DFT results

According to GGA-PBE, Al3 C3 Ho1 in P6₃/mmc has a formation enthalpy of -0.30 eV atom⁻¹.
At the r2SCAN+U level, F4 Fe1 Li1 in I4₁md shows a volume of 10.7 Å³/atom.
According to HSE, 2H-CuScO2 in P63/mmc has a volume of 12.8 Å³/atom. As measured, CuScO2 (P63/mmc) has a volume of 12.78 Å³/atom (11 K, diffraction).
According to r2SCAN+U, F6 K2 Ni1 Pd1 in P4/mbm has a max. atomic moment of 1.72 Bohr magnetons and a magnetization of 0.00 T.